MoW3S5Se3 [P3m1, trigonal] / r2SCAN+D3(BJ) / calculated band gap 0.75 eV
C [Fd-3m, cubic] / MS2 / calculated band gap 4.77 eV; vs measured: band gap 5.48 eV (diamond, CVD)
ScGeSbSe4 [R3m] / rVV10 / calculated band gap 0.22 eV
Ni4Pt2CoFe [C222, orthorhombic] / hybrid DFT (HSE06) / calculated band gap 0.00 eV
Ti2PbSrO6 [Pmm2, orthorhombic] / mBJ / calculated band gap 2.84 eV; vs measured: Pb0.5Sr0.5TiO3 (alloy): optical gap 3.55 eV (film)
Cu2In2SnSb [P-4m2] / TM / calculated band gap 0.00 eV
Hf3SSe5 [P3m1] / hybrid DFT (HSE06) / calculated band gap 1.18 eV
elpasolite BiAgCs2Cl6, (001)-plane biaxial strain: -2.4%, cell clamped out of plane / hybrid DFT (HSE06) / calculated band gap 2.64 eV; vs measured: unstrained BiAgCs2Cl6 (cubic double perovskite, Fm-3m): band gap 2.77 eV (powder, optical absorption)
4H-SnS2 / HSE06+D3(BJ) / calculated band gap 2.18 eV; vs measured: band gap 2.22 eV (4-layer polytype, optical absorption)
SnGe6C [Pm, monoclinic] / DFT (PBEsol) / calculated band gap 0.00 eV
HfZn [P4/nmm] / r2SCAN+rVV10 / calculated band gap 0.00 eV
HfSiGe2O8 [Cmmm, orthorhombic] / r2SCAN0 / calculated band gap 5.50 eV
1T-HfS2 [P-3m1] / DD-PBE0 / calculated band gap 1.68 eV; vs measured: band gap 1.9 eV
AgTi2ZrN [P4/mmm, tetragonal], +1% [110] uniaxial strain / DFT-LDA / calculated band gap 0.00 eV
Hg2Cd3MgSe2Te4 [P1, triclinic] / GW (G₀W₀@HSE06) / calculated band gap 1.27 eV
Ga2In3Sc3N8 [P2/m, monoclinic] / GAM / calculated band gap 1.34 eV
KGaSnSeS3 [P1] / HLE17 / calculated band gap 2.48 eV
MgGeN2 [R3m, rhombohedral] / rev-vdW-DF2 (remark: doubtful: the gap is so narrow that the bands may be crossed or inverted) / calculated band gap 0.13 eV; vs measured: MgGeN2 (Pna21): band gap 4.28 eV (film, optical transmittance)
SnGeAs2 [Cm, monoclinic] / HISS / calculated band gap 0.93 eV
Mo2Nb2CN3 [P3m1, trigonal] / optB88-vdW / calculated band gap 0.00 eV
VLaO4 [I4_1/a, tetragonal], at 1.5 GPa / vdW-DF3-opt1 / calculated band gap 3.15 eV; vs measured: VLaO4 (P21/c): optical gap 3.4 eV (roughly, from a Tauc plot that assumes an indirect gap, at room temperature, by diffuse reflectance, on a polycrystal)
PtRhLa [Imma, orthorhombic] / r2SCAN-L / calculated band gap 0.00 eV
YZn2GaAl [Imm2] / hybrid DFT (HSE06) / calculated band gap 0.00 eV
ClF [P21/c], at 3 GPa / DD-r2SCANH / calculated band gap 5.68 eV
Al3GaInAs5 [R3m, rhombohedral], keeping the InGaAl3P5 lattice / hybrid DFT (HSE06) / calculated band gap 1.34 eV
orthorhombic MgSiN2 [Pna21], +2.4% uniaxial strain along [100], other dimensions held / M05 / calculated band gap 6.72 eV; vs measured: unstrained MgSiN2 (Pna21): band gap 5.6 eV (X-ray emission and absorption)
CdFrCl3 [Pm-3m, cubic] / optPBE-vdW / calculated band gap 1.71 eV
ScRuCoP2 [I-4m2] / hybrid DFT (HSE06) / calculated band gap 0.00 eV
Ga4BAs5 [R3m], +1% uniaxial strain along [11-20] / hybrid DFT (HSE06) / calculated band gap 0.57 eV
CdHgZn2S4 [P-42m] / r2SCANh / calculated band gap 1.95 eV
Zn5S2Se2Te [R3m, rhombohedral], (10-10) in-plane biaxial strain of +1.5% / hybrid DFT (HSE06) / calculated band gap 1.02 eV
PbSi5C6 [Pmm2, orthorhombic] / GFN1-xTB (tight binding) / calculated band gap 1.70 eV